Calculated properties

At the HSE06 level, a neutral Se interstitial in Sc6Te2Se (C2/m) (27-atom cell) shows a DOS within ~0.4 eV of E$_{F}$ of 0.527 states/eV per atom.

According to r²SCAN, In substituting for Sn (6-fold site) in YV6Sn6 (P6/mmm) (16.7% In) has a DOS within ~0.4 eV of E$_{F}$ of 0.635 states/eV per atom.

At the HSE06 level, Au substituting for Ru in SrRuIr2Ga4 (R-3m) (1 in 4) shows a DOS within ~0.4 eV of E$_{F}$ of 0.250 states/eV per atom.

According to HISS, a Ti-on-Y substitution in B$_{6}$Y (No. 221) (1 out of 8) has a DOS within ~0.4 eV of E$_{F}$ of 0.100 states/eV per atom.

At the PBEsol level, Hf$_{5}$Si$_{3}$ (No. 193) shows a DOS within ~0.4 eV of E$_{F}$ of 0.475 states/eV per atom.

At the vdW-DF3-opt2 level, a neutral Ge self-interstitial in CoGe$_{4}$Ni$_{6}$ (No. 156) (33 atoms per supercell) (remark: doubtful: the average over energy may be far from the value at the Fermi level itself, and can even change the other way) shows a DOS within ~0.4 eV of E$_{F}$ of 0.547 states/eV per atom.

At the r²SCAN level, N$_{3}$RhSr$_{3}$ (No. 176) shows a DOS within ~0.4 eV of E$_{F}$ of 0.568 states/eV per atom.

At the LDA (VWN) level, L12 MnPt$_{3}$ (No. 221) shows a DOS within ~0.4 eV of E$_{F}$ of 0.895 states/eV per atom, a spin polarisation near the Fermi level of 41.74 % and a largest single-site spin moment (m$_{max}$) of 3.636 μ_B. Experimentally, MnPt3 (Pm-3m) has an ordered moment of 3.6 μB (for Mn, 77 K, neutron diffraction with magnetization).

According to r²SCAN, Nb2GaC (R3m) has a DOS within ~0.4 eV of E$_{F}$ of 0.349 states/eV per atom.

At the r²SCAN level, a Zr-on-Ti substitution (site 4 of 4) in Hf$_{3}$N$_{7}$Ti$_{4}$ (No. 107) (25% Zr doping) shows a DOS within ~0.4 eV of E$_{F}$ of 0.359 states/eV per atom.

According to r²SCAN, BiMoTi$_{4}$ (No. 12) has a DOS within ~0.4 eV of E$_{F}$ of 0.766 states/eV per atom.

At the HSE06 level, B$_{2}$Ir$_{5}$Mg$_{2}$Mn (No. 127) (remark: not the ground state) shows a DOS within ~0.4 eV of E$_{F}$ of 0.252 states/eV per atom, a spin polarisation near the Fermi level of 8.39 % and a largest single-site spin moment (m$_{max}$) of 3.921 μ_B.

According to TM, a neutral C interstitial in Mg14YSn (Amm2) (32-atom cell) has a DOS within ~0.4 eV of E$_{F}$ of 0.423 states/eV per atom.

At the HSE06+D3(BJ) level, AsNbSe$_{5}$ (No. 11) shows a DOS within ~0.4 eV of E$_{F}$ of 0.233 states/eV per atom.

At the r²SCAN level, BaNPt (No. 131) shows a DOS within ~0.4 eV of E$_{F}$ of 0.290 states/eV per atom.

At the SOGGA11 level, Ag$_{2}$CoNb$_{4}$ (No. 65) shows a DOS within ~0.4 eV of E$_{F}$ of 1.102 states/eV per atom and an enthalpy of mixing ΔH$_{mix}$ from the P6/mmm end members Nb$_{4}$Co$_{3}$ and Nb$_{4}$Ag$_{3}$ of 60.66 meV atom⁻¹.